DFT results

Calculations on a sheet of As2Se3 (C2/m) (2 layers) with PBE+D3(BJ) yield a harmonic mean of the directional hole effective masses of 0.272 mₑ.

With GGA-PBEsol, we obtain for a (001) surface slab of Fe (about 8 Å thick, with cobalt in place of the outermost iron) a theoretical band gap E_g of 0.00 eV.

With rev-vdW-DF2, we obtain for a neutral Se vacancy (site 5 of 5) in ordered W0.75Mo0.25S0.75Se1.25 (P3m1) (36-atom supercell, referenced to the pure elements) (remark: doubtful: it includes the strain energy of another functional's geometry) a ΔE_f of 2.69 eV.

With LDA, we obtain for the (0001) surface of In2S3 (R-3c) (5.8 Å film) a valence band maximum below the vacuum level of 6.08 eV.

Calculations on a (010)-oriented ordered Ta0.4Nb0.6N surface (Amm2) (d_slab = 14.8 Å) with PET-MAD-S 1.6 (machine-learned potential) yield a surface energy γ of 3.46 J m⁻².

With LDA, we obtain for Nb substituting for Zr in C15 Co2Zr (12.5% Nb-doped) an average DOS within approximately ±0.4 eV of the Fermi level of 1.293 states/eV per atom.

Calculations on a 2D sheet of ordered GeS0.5Se0.5 (Pmc21) (4 ML) with rev-vdW-DF2 yield a cleavage energy E_cl of 0.54 J m⁻².

Calculations on TaC (Immm) with GGA-PBE yield an average DOS within approximately ±0.4 eV of the Fermi level of 0.311 states/eV per atom.

Calculations on a neutral N vacancy (site 5 of 6) in InGa5N6 (P3m1) (calculated in a cell of 48 atoms) with LDA (remark: doubtful) yield a total spin moment per cell of 0.009 μB and a largest atomic spin magnetic moment of 0.000 μB.

With GGA-PBE, we obtain for the (001) surface of rock-salt CsCl (Fm-3m) (13.8 Å film) a valence band maximum below the vacuum level of 5.78 eV. When CsCl (Pm-3m) is measured, the ionisation energy is 7.71 eV (photoelectric threshold).

With LDA, we obtain for a 2D sheet of ordered In0.5Ga0.5Se (R3m) (3 ML) (remark: doubtful) a valence band maximum below the vacuum level of 5.37 eV.

With LDA (VWN), we obtain for a (100)-oriented bct Sn surface (I4/mmm) (d_slab = 9.9 Å) (remark: doubtful: it includes the strain energy of another functional's geometry) a surface energy γ of 0.58 J m⁻². When Sn (I41/amd) is measured, the mean surface energy is 0.68 J/m² (solid at melting point).

Calculations on ordered Na2AuSb0.5As0.5 (Amm2) with optB88-vdW yield a heat of formation of -0.50 eV atom⁻¹.

Calculations on Al2GaP2N (Imm2) with r²SCAN yield a theoretical minimum direct energy gap of 1.215 eV.

Calculations on Ni2PtFe (Pmmm) with PET-OMat-S (machine-learned potential) yield a mean atomic volume of 12.4 Å³/atom.

With GGA-PBEsol, we obtain for a neutral O vacancy (site 2 of 3) in Ti3WO8 (Cmmm) (24-atom supercell, referenced to the pure elements) a ΔE_f of 5.55 eV.

Calculations on a (0001)-oriented α-quartz SiO2 surface (P3121) (d_slab = 12.7 Å) with HSEsol yield a theoretical minimum direct energy gap of 5.436 eV. Experimentally, bulk SiO2 (P42/mnm) has an optical gap of 8.75 eV (single crystal, 290 K, optical absorption threshold).

With r²SCAN, we obtain for a neutral Ti vacancy in TiLuSi (P4/nmm) (calculated in a cell of 24 atoms) an average nearest-neighbor outward relaxation at the defect site of -0.029 Å and a greatest distance moved by any host atom of 0.120 Å.

Calculations on a neutral Mo-on-W antisite in ordered W0.25Mo0.75S1.75Se0.25 (P3m1) (calculated in a cell of 48 atoms) with HSE06@PBE (remark: doubtful: the step to a band edge, which was taken from another method's bands, may not hold here) yield a theoretical largest E_g near the Fermi energy of 1.118 eV and a theoretical E_gap (HOMO-LUMO) of 1.118 eV.

Calculations on a neutral Ta vacancy in FeTaSb (I-4m2) (biaxial ε_∥ = -0.5%, (001) plane in the ordered lattice's basis, cell size 24 atoms, μ_i at pure-element values) with TPSS (remark: doubtful: it includes the strain energy of another functional's geometry) yield a ΔE_f of 3.14 eV.

With PBE+D3(BJ), we obtain for a sheet of 1T-Nb2CS2 (P-3m1) (2 layers) an average DOS within approximately ±0.2 eV of the Fermi level of 0.285 states/eV per atom.

Calculations on a (11-20)-oriented wurtzite InN surface (P63mc) (d_slab = 3.6 Å) with GGA-PBE yield an electron affinity (EA) of 4.38 eV. As measured, InN (P63mc) has an electron affinity of 5.8 eV.

Calculations on WC-type NbN (P-6m2) with GGA-PBEsol yield a length of lattice vector a of 2.934 Å, a unit cell dimension c of 2.856 Å, a ρ of 8.341 g/cc, a ⟨d_NN⟩ of 2.215 Å and a closest atom–atom distance of 2.215 Å. In experiments on it, a = 2.95 Å (WC type, Nb-rich limit of homogeneity range). In experiments on NbN (cubic, Fm-3m), the density is 8.47 g/cm³ (298 K).

Calculations on a (010)-oriented PbMgS2 surface (Pmmn) (d_slab = 11.4 Å) with r²SCAN yield a surface energy γ of 0.14 J m⁻².

With PET-MAD-S 1.6 (machine-learned potential), we obtain for Zn3Hg3Te5Se (P31m) a bulk modulus B of 43 GPa.

With LAK, we obtain for SnCdLi2 (Fm-3m) (remark: doubtful) an average DOS within approximately ±0.4 eV of the Fermi level of 0.237 states/eV per atom.

Calculations on ordered InAs0.5P0.25Sb0.25 (P-42m) with LDA yield a mean atomic volume of 28.4 Å³/atom.

Calculations on Cd3Br4Cl2 (P-1) with r²SCAN+D4 yield a theoretical minimum direct energy gap of 3.724 eV.

With r²SCAN, we obtain for a (11-20)-oriented ordered HgS0.5Te0.5 surface (R3m) (d_slab = 8.8 Å) an electron affinity (EA) of 4.40 eV.

With rev-vdW-DF2, we obtain for a sheet of Pt2SSe3 (P2/m) (2 layers) a theoretical band gap E_g of 0.34 eV.

Calculations on a neutral Al vacancy (next to 10 Al and 2 Ni) in NiAl3 (Cmmm) (32-atom cell) with AM05 yield an average DOS within approximately ±0.4 eV of the Fermi level of 0.433 states/eV per atom.

Calculations on FeKSe2 (C2/c) with LDA+U yield a largest atomic spin magnetic moment of 3.556 μB. Experimentally, it has an ordered moment of 3 μB (powder, for Fe, neutron diffraction).